First-principles data

| Formula | Space group | System | experiment | Functional | Volume [Å³ per atom] |
|---|---|---|---|---|---|
| Cr3Si | Pm-3n | - | volume = 11.81 Å³/atom (diffraction) | DFT-r2SCAN | 11.2 |
| wurtzite MgS | - | - | MgS (Fm-3m): volume = 17.61 Å³/atom (diffraction) | MACE-MPA-0 (machine-learned potential) | 23.2 |
| AgH | No. 186 | - | - | DFT (LDA) | 10.5 |
| CsBaI3 | Pnma | -2.25% uniaxial strain along [001] | - | DFT-PBEsol | 47.7 |
| TiNbCo4 | No. 216 | - | - | MACE-MPA-0 (machine-learned potential) | 12.7 |
| TaVO5 | No. 10 | - | TaVO5 (Pnma): volume = 16.19 Å³/atom (diffraction) | DFT-PBEsol | 12.5 |
| In3Al4P4As3 | R3m | - | - | r²SCAN+D3(BJ) | 23.3 |
| GaInAsBi | No. 156 | - | - | RPBE | 32.5 |
| ordered ZnSnS1.5Se0.5 | No. 6 | - | - | DFT-PBEsol | 21.1 |
| ZnS2O5 | Pbcn | - | - | DFT-PBEsol | 12.5 |
| chalcopyrite MgGeAs2 | - | - | - | vdW-DF | 27.3 |
| TaSbO5 | No. 6 | uniaxially strained by +1.2% along [010] | - | DFT-PBEsol | 14.3 |
| WMoS4 | P-6m2 | at 2 GPa | - | GFN1-xTB (tight binding) | 16.8 |
| PbMoO5 | Amm2 | - | - | PET-OMAD-S (machine-learned potential) | 15.2 |
| low cristobalite (SiO2) | - | uniaxially strained by -1% along [110] | unstrained SiO2 (P41212): volume = 14.35 Å³/atom (diffraction) | Vashishta (force field) | 13.5 |
| K2ZrMoO6 | No. 123 | at 6 gigapascals | - | DFT-r2SCAN | 12.8 |
| 2H-SiC | - | - | volume = 10.34 Å³/atom (diffraction) | rVV10 | 10.7 |
| ScSbSeTe2 | No. 11 | - | - | r²SCAN+D3(BJ) | 30.2 |
| BaCrSi3O9 | P-6c2 | - | - | PBE+U | 13.5 |
| rhombohedral FeF3 | - | - | volume = 12.98 Å³/atom (diffraction) | DFT-PBEsol | 13.0 |
| BaCaCd2Si2 | Pmm2 | - | - | PET-MAD-S 1.6 (machine-learned potential) | 27.3 |
| CoNbSi2 | No. 47 | - | - | DFT-PBE | 13.4 |
| ordered MgSn0.5Ge0.5O3 | No. 146 | - | - | MACE-MPA-0 (machine-learned potential) | 10.7 |
| NiAs-type TiAs | P63/mmc | -0.8% biaxial strain in the (0001) plane | - | PET-MAD-S 1.6 (machine-learned potential) | 17.5 |